formula	space group	case	functional	result	observed
rhombohedral BaTiO$_{3}$	-	(10-10) in-plane biaxial strain of +1.6%, no out-of-plane cell relaxation	rigid-ion Morse (force field)	lowest optical phonon frequency at Γ (imaginary shown as negative) 178.6 cm-1	-
YAlO$_{3}$	Imma	-	PBEsol	lowest optical phonon frequency at Γ (imaginary shown as negative) 118.5 cm-1; average ε$_{∞}$ 4.259	YAlO3 (orthorhombic distorted perovskite (Pbnm), Pnma): electronic permittivity 3.625 (single crystal, along b, 300 K, spectroscopic ellipsometry)